Calculated properties

formula & space group & system & functional & V/N [Å^3/atom] & lab value \\
\hline
Cs2NaCoC6N6 & Fm-3m & - & PET-OMat-S (machine-learned potential) & 21.0 & - \\
BaNa2GeSSe3 & Cm & +2% biaxial strain in the (001) plane & DFT-HSE06 & 28.0 & - \\
Cd2Mg2CsAs3 & Pmmm & - & DFT-PBEsol & 26.6 & - \\
PtSi2 & Pnnm & - & TPSS & 15.9 & - \\
Ni2RhSc3Ge3 & Amm2 & - & DFT-PBEsol & 15.3 & - \\
In5GaN5As & Cm & +1% biaxial strain in the (001) plane & PET-MAD-S 1.6 (machine-learned potential) & 16.6 & - \\
Mg2SiGe2 & R3m & - & PET-OMAD-S (machine-learned potential) & 24.3 & - \\
SnNi5P & P4/mmm & - & OFR2 & 12.1 & - \\
AlFe & Pm-3m & - & DFT-PBEsol & 11.5 & volume 12.32 Å³/atom (diffraction) \\
Ta4Ir5Bi5 & I-4 & - & DFT-r2SCAN & 22.3 & - \\
WTa3B4 & Pm & - & DFT-r2SCAN & 11.0 & - \\
TiRb2ClBr5 & I4mm & - & PET-OMAD-S (machine-learned potential) & 30.7 & - \\